* Cd1 Hg1 Se5 Zn3 (space group Imm2), (001) plane strained biaxially by +1%: PBEsol+D3 hole mass (harmonic mean over directions) 0.149 m_e
* sodium tetraselenophosphate (Na₃PSe₄) (space group Pmn2₁): MS0 mean electron mass 0.46 m_e
* hexagonal Al₄SiC₄, uniaxial strain ∥ [0001]: +2%, transverse dimensions constant: HSE theoretical band gap 1.90 eV; vs observed: unstrained Al4SiC4 (hexagonal, P63mc): band gap 2.4 eV (single crystal, UV-Vis-NIR transmittance)
* Cu4 Ge2 S3 Se3 (space group Pm): r²SCAN reflectance at 589 nm 9.343 %, refractive index at 589 nm 1.117, extinction coefficient at 589 nm 0.668, refractive index at 193 nm 2.160, extinction coefficient at 193 nm 1.464
* carborundum (SiC) (space group P3m1), +2.25% shear, axes [112̄0] and [0001]: Tersoff (force field) energy relative to the unstrained cell 2.611 meV/atom, shear stress 3.588 GPa
* C6Cl2N2S4 (space group P21/c), at 6 GPa: GAM mean electron mass 0.93 m_e
* Pb1 Se2 Sr1 (space group P4/mmm): PET-OMat-S (machine-learned potential) energy of formation -1.32 eV/atom
* Bi2 Co1 O6 Ru1 (space group C2/m): GGA-PBEsol theoretical band gap 0.00 eV
* rock-salt InAs (space group Fm-3m): r²SCAN+D3(BJ) density of states within about 0.2 eV of the Fermi level 0.540 states/eV per atom, mean Fermi velocity 8.087 10⁵ m/s
* C1 N1 Na1 O1 (space group Cmcm), constrained to the AgNCO lattice: evGW0@r²SCAN theoretical smallest direct gap 8.994 eV
* Ba2 F6 Fe1 Pb1 (space group P4/mmm), constrained to the Ba₂FePbO₆ lattice: HSE theoretical band gap 0.00 eV
* Ag1 Mg1 O2 P1 S2 (space group C2): DD-RSH-CAM theoretical band gap 4.82 eV
* Mn1 Pt7 (space group Cmmm), (001) plane strained biaxially by +1.5%: r²SCAN net moment 0.65 μB/atom
* Al1 B2 Lu1 O6 (space group R3̄), (0001) plane strained biaxially by +0.8%: r²SCAN theoretical band gap 6.42 eV
* GaHfZr2N4 (space group P2/m): HSE density of states within about 0.2 eV of the Fermi level 0.253 states/eV per atom
* L12 Ni3Sn (space group Pm-3m): WC density of states within about 0.2 eV of the Fermi level 0.709 states/eV per atom, mean Fermi velocity 1.393 10⁵ m/s, shear modulus (Hill average) 87.73 GPa, Young's modulus (Hill average) 228.0 GPa, elastic constant C11 271.1 GPa, elastic constant C12 148.3 GPa